With HSE06, we obtain for MgZnC (P4/nmm) (superlattice with 3/3 periodicity) a formation enthalpy of 0.4 eV/atom. With r2SCAN, we obtain for MgAl2Se4 (I-4) (remark: doubtful) an orientationally averaged effective hole mass (harmonic average) of 1.327 m_e. With PBEsol, we obtain for ZnSnGePAs (P1) a formation enthalpy of 0.0 eV/atom. With PBEsol, we obtain for Pb2SeS (R-3m) (superlattice with 1/1 periodicity) a calculated E_gap of 0.2 eV. Experiment gives PbS0.5Se0.5 (alloy, Fm-3m) a band gap of 0.33 eV (300 K).